According to HSE06, Cl1 F6 K1 [No. 166] has a calculated band gap E_g of 4.39 eV.
As measured, ZnCN2 (I-42d) has a band gap of 4.32 eV (indirect gap). At the r²SCAN+rVV10 level, ZnCN2 [I-42d] shows a calculated band gap E_g of 3.81 eV.
According to HSE06, Al2 Se4 Sn1 [No. 5] has a calculated band gap E_g of 1.32 eV.
At the DD-r²SCANH with spin-orbit coupling level, Ca1 O8 Si3 Zn1 [No. 2] shows a calculated band gap E_g of 8.37 eV.
At the r2SCAN level, Bi2 Ca1 Ce1 O6 [No. 2] shows a calculated band gap E_g of 1.86 eV.
At the HSE06 level, Al1 Cl1 O1 [No. 59] shows a calculated band gap E_g of 7.37 eV.
At the HSE06 level, RbPbBr3 [R-3] shows a calculated band gap E_g of 4.20 eV.
According to HSE06, ordered In0.5Al0.5O [No. 122] has a calculated band gap E_g of 2.22 eV.
According to HSE06, Cl2 Mo2 O5 [No. 12] has a calculated band gap E_g of 3.06 eV.
According to DD-r²SCANH with spin-orbit coupling, Ag1 At1 O2 Sr2 [No. 166] has a calculated band gap E_g of 2.58 eV.
Experiment gives Ba1 O3 Te1 (P21/m) a band gap of 3.7 eV (powder, diffuse reflectance). At the HSE06 level, Ba1 O3 Te1 [No. 11] shows a calculated band gap E_g of 3.63 eV.
At the r2SCAN level, Ga1 Ge1 H1 Yb1 [No. 156] shows a calculated band gap E_g of 0.00 eV.
Experiment gives Ba2 Cd1 O6 Te1 (I4/m) a band gap of 3.3 eV (powder, diffuse reflectance). At the HSE06 level, Ba2 Cd1 O6 Te1 [No. 225] shows a calculated band gap E_g of 2.97 eV.
As measured, Ge1 O2 (rutile, P42/mnm) has a band gap of 4.68 eV (10 K, optical absorption). According to HSE06, Ge1 O2 [No. 62] has a calculated band gap E_g of 4.56 eV.
Experimentally, F1 O1 Y1 (R-3m) has a band gap of 7.2 eV (powder). At the HSE06 level, F1 O1 Y1 [No. 164] shows a calculated band gap E_g of 6.59 eV.
At the HSE06 level, O5 Ta1 V1 [No. 15] shows a calculated band gap E_g of 3.71 eV.